DFT results

We ran r2SCAN+rVV10 on Au2 O5 Pt1 Zr1 [Pmn2₁] and found that its maximum local moment m_max is 0.13 μ_B, its Js is 0.01 T, its modulus of the electron spin polarization P(EF) is 49 % and its magnetic energy difference ΔE = E_other − EFM (lowest-energy other order) is 21 meV per magnetic atom. We ran r2SCAN+rVV10 on Fe3 K1 O6 Tl2 [P2₁] and found that its cell volume per atom is 17.1 Å³ per atom. We ran r2SCAN on Mn1 Sb3 [Im3̄] and found that its maximum local moment m_max is 3.80 μ_B, its Js is 0.00 T, its modulus of the electron spin polarization P(EF) is 0.00 % and its magnetic energy difference ΔE = E_other − EFM (lowest-energy other order) is -16 meV per magnetic atom. When Bi2 Hf1 Pd1 Se6 [P1] is calculated with r2SCAN+rVV10, the magnetic moment per atom is 0.00 μB/atom. We ran r2SCAN+rVV10 on Cr1 Ir2 O7 [P1̄] and found that its D_calc is 8.96 g/cm³, its formation energy with respect to competing phases is 64 meV per atom, its cohesive energy Ec is 5.11 eV atom⁻¹ and its electronic density of states at the Fermi level N(EF) is 0.38 per eV per atom. We ran r2SCAN+rVV10 on SnMoO5 [Cc] and found that its cell volume per atom is 11.8 Å³ per atom. When K1 Sb1 Se1 Te1 [P2₁/m] is calculated with a learned potential, harmonic, on a structure that the potential relaxed and DFT didn't, the lowest Γ-point optical phonon frequency from a machine-learned potential (negative if imaginary) is 16 cm⁻¹, the ML-potential frequency of the top Gamma-point phonon excluding the LO shift is 250 cm⁻¹, the phonon ω_min over cell-doubling q (ML potential, < 0 if imaginary) is 9 cm⁻¹, the frequency of the most unstable phonon mode with a machine-learned interatomic potential (negative, or 0 if all modes are stable) is 0 cm⁻¹, the maximum phonon frequency (machine-learning potential) is 251 cm⁻¹ and the MLIP-predicted mean phonon wavenumber is 110 cm⁻¹. We ran PBEsol on B2 Co2 La1 Ni6 Y1 [P6/mmm] and found that its magnetic moment per atom is 0.00 μB/atom. When B12 Cu1 La4 Mn3 Si4 [C222] is calculated with r2SCAN, the maximum local moment m_max is 3.59 μ_B, the Js is 0.00 T, the modulus of the electron spin polarization P(EF) is 0.00 % and the magnetic energy difference ΔE = E_other − EFM (lowest-energy other order) is -155 meV per magnetic atom. We ran r2SCAN+U on MnSi2B2O8 [P21/c] and found that its shear modulus is 64 GPa and its Young's modulus is 164 GPa. When a (331) slab of Cu1 Hf2 Ir1 [Fm3̄m] is calculated with r2SCAN, the work function Φ is 3.77 eV. We ran AMSET (on r2SCAN's bands) on silver selenide [I4/m] (light: 450, lifetime: 1, gap: own, bands: semilocal, shift: 0.9) (remark: with an input set by hand) and found that its electron mobility (μe) of the cell's absorber is 53.5 cm²/Vs and its μp in the cell is 21.3 cm²/Vs. We ran r2SCAN+rVV10 on Cu1 In1 N4 Si1 Sn2 [P2₁/c] and found that its cell volume per atom is 15.2 Å³ per atom. When Cr1 F4 Zn1 [P2₁/c] is calculated with r2SCAN+U (remark: the magnetic order is undecided), the maximum local moment m_max is 3.10 μ_B, the Js is 0.64 T and the magnetic energy difference ΔE = E_other − EFM (lowest-energy other order) is 0.0 meV per magnetic atom. We ran r2SCAN+rVV10 on Nb2Mo2Mn8InAlSn2 [P4/mmm] and found that its magnetic moment per atom is 1.37 μB/atom. When CaZnUO5 [P-1] is calculated with r2SCAN+rVV10, the D_calc is 6.23 g/cm³, the formation energy with respect to competing phases is 101 meV per atom and the cohesive energy Ec is 5.98 eV atom⁻¹. When C3 P1 Y5 [P2/m] is calculated with r2SCAN, the D_calc is 4.87 g/cm³, the formation energy with respect to competing phases is 62 meV per atom, the cohesive energy Ec is 5.90 eV atom⁻¹ and the electronic density of states at the Fermi level N(EF) is 0.13 per eV per atom. We ran r2SCAN+rVV10 on CaCd7Al4As4S8 [R3m] and found that its calculated VBM–CBM gap is 1.27 eV. When Co1 Ga1 Nb1 O6 [Pc] is calculated with r2SCAN+U, the D_calc is 5.94 g/cm³, the formation energy with respect to competing phases is 73 meV per atom and the electronic density of states at the Fermi level N(EF) is 0.10 per eV per atom. We ran r2SCAN on DyFeO₃ orthoferrite and found that its cell volume per atom is 11.2 Å³ per atom. Experiment gives it a volume of 11.31 Å³/atom (293 K, diffraction). We ran r2SCAN on a (120) slab of strontium peroxide [I4/m] and found that its surface energy γ is 0.38 J/m^2. When Cr5Nb2W2O18 [P42nm] is calculated with r2SCAN+U, the max. AM spin splitting is 0.52 eV, the mean altermagnetic band splitting is 0.076 eV and the altermagnetic (AM) stabilisation energy ΔE = min(E_non-AM) − min(EAM) is 1.1 meV per magnetic atom. When a (100) slab of C2 N2 O1 Si4 [Pnma] is calculated with r2SCAN, the surface energy γ is 1.82 J/m^2. We ran r2SCAN on Al4 Nb2 Y1 [I4/mmm] and found that its D_calc is 4.90 g/cm³, its formation energy with respect to competing phases is 0 meV per atom, its cohesive energy Ec is 4.96 eV atom⁻¹ and its electronic density of states at the Fermi level N(EF) is 0.44 per eV per atom. We ran r2SCAN on molybdenum monoxide [P3̄m1] and found that its D_calc is 7.19 g/cm³, its formation energy with respect to competing phases is 210 meV per atom, its cohesive energy Ec is 5.61 eV atom⁻¹ and its electronic density of states at the Fermi level N(EF) is 0.21 per eV per atom. We ran r2SCAN+rVV10 on Ir1 O5 Ru1 [P4/nmm] and found that its D_calc is 6.82 g/cm³, its formation energy with respect to competing phases is 313 meV per atom, its cohesive energy Ec is 4.74 eV atom⁻¹ and its electronic density of states at the Fermi level N(EF) is 0.24 per eV per atom. We ran r2SCAN on aluminum phosphate [P4̄3m] and found that its magnetic moment per atom is 0.00 μB/atom. When O5 Sb2 Sn2 [Cmce] is calculated with r2SCAN+rVV10, the D_calc is 5.68 g/cm³. We ran r2SCAN+rVV10 on As1 Hg1 Na1 [P6̄2m] and found that its formation energy from the elements is -0.29 eV atom⁻¹. We ran r2SCAN on Cu1 Li1 Mn3 Te4 [Pna2₁] and found that its formation energy from the elements is -0.51 eV atom⁻¹. When C1 Ru1 W2 [P6̄m2] is calculated with r2SCAN, the magnetic moment per atom is 0.00 μB/atom. When Cu2 Hf1 Ru1 S5 [Pnma] is calculated with r2SCAN+rVV10, the calculated direct band gap is 0.20 eV.